First-principles data

When Ge4WZrO8 [P2/m, monoclinic] is calculated with DFT-PBEsol, the volume is 13.7 Å³/atom. We ran rVV10 on NbReSe3Te [P3m1, trigonal] and found that its volume is 23.5 Å³/atom. When ScTaSbP [P-6m2, hexagonal] is calculated with PET-MAD-S 1.6 (machine-learned potential), the volume is 20.1 Å³/atom. When ScInN2 (scandium indium nitride) [P4/mmm, tetragonal] (-1% uniaxial strain along [001]) is calculated with PET-MAD-S 1.6 (machine-learned potential), the volume is 11.9 Å³/atom. In the lab, InS (Pnnm) at ambient pressure shows a volume of 23.29 Å³/atom (diffraction). We ran DFT (LDA) on indium monosulfide [P-6m2, hexagonal] (at 1.5 GPa) and found that its volume is 24.0 Å³/atom. In experiments on unstrained SiO2 (C2221), the volume is 15.08 Å³/atom (diffraction). When orthorhombic tridymite (SiO2) [C2221] (+1.5% uniaxial strain along [100]) is calculated with WC, the volume is 14.2 Å³/atom. When SiGe [Imm2] (-2% biaxial strain in the (001) plane) is calculated with Tersoff (force field), the volume is 20.7 Å³/atom. When intermetallic Li2RhPtGa4 [R-3m, rhombohedral] (+2% biaxial strain in the (0001) plane) is calculated with CHGNet 0.3.0 (machine-learned potential), the volume is 14.6 Å³/atom. We ran PBE+U on Tl3FeF6 [Fm-3m] and found that its volume is 19.5 Å³/atom. When Ni2MnGa [Fm-3m] is calculated with DFT-PBE, the volume is 12.2 Å³/atom. We ran PBE+D3(BJ) on indium suboxide [Pn-3m, cubic] and found that its volume is 21.6 Å³/atom. When Cs2HgBiF6 [Fm-3m] (at 3 GPa) is calculated with PET-MAD-S 1.6 (machine-learned potential), the volume is 20.8 Å³/atom. As measured, unstrained NiSi (Pnma) has a volume of 12.15 Å³/atom (diffraction). We ran PET-MAD-S 1.6 (machine-learned potential) on nickel monosilicide [Pmmn, orthorhombic] (+1.2% biaxial strain in the (100) plane) and found that its volume is 11.4 Å³/atom. When Mg2PCl [P-6m2, hexagonal] is calculated with DFT (LDA), the volume is 21.7 Å³/atom. When Ni3O4 [Fd-3m] is calculated with DFT-PBEsol, the volume is 9.2 Å³/atom. We ran SevenNet-l3i5 (machine-learned potential) on Ti3TaSi8 [Cm] (+3.6% uniaxial strain along [010]) and found that its volume is 14.7 Å³/atom. We ran DFT-r2SCAN on zinc-blende hafnium carbide and found that its volume is 15.9 Å³/atom. We ran DFT-PBE on intermetallic Mg2PtGa [F-43m, cubic] and found that its volume is 16.6 Å³/atom. When Ba2CaTeO6 [I4/m] is calculated with PET-OMAD-S (machine-learned potential), the volume is 15.0 Å³/atom. When Li2GaAlO4 (lithium gallium aluminum oxide) [C2/m, monoclinic] is calculated with DFT-r2SCAN, the volume is 8.4 Å³/atom. When intermetallic W3Ag [P2/m, monoclinic] (+1% biaxial strain in the (010) plane) is calculated with DFT-PBE, the volume is 16.6 Å³/atom. When LiBiTiSnO6 [R3, rhombohedral] is calculated with DFT-r2SCAN, the volume is 12.0 Å³/atom. When NaH (Fm-3m) is measured, the volume is 14.53 Å³/atom (diffraction). When sodium hydride [Fm-3m, cubic] is calculated with DFT-PBEsol, the volume is 13.7 Å³/atom. When Ti2HfTa2Si5 (titanium hafnium tantalum silicide) [R3m, rhombohedral] is calculated with PET-OMAD-S (machine-learned potential), the volume is 16.7 Å³/atom.